{"compound": "zinc-blende AlAs", "space_group": "F-43m", "method": "GFN1-xTB (tight binding)", "cell volume per atom [A^3/atom]": 21.7, "measured": "volume 22.67 Å³/atom (diffraction)"}
{"compound": "B2 NiAl", "space_group": "Pm-3m", "method": "GGA-PBE", "cell volume per atom [A^3/atom]": 12.1, "measured": "volume 11.96 Å³/atom (diffraction)"}
{"compound": "CoNiSi2", "space_group": "Pmn21", "method": "GGA-PBEsol", "cell volume per atom [A^3/atom]": 11.6}
{"compound": "orthorhombic MoWO5", "space_group": "#63", "method": "GGA-PBEsol", "cell volume per atom [A^3/atom]": 17.6}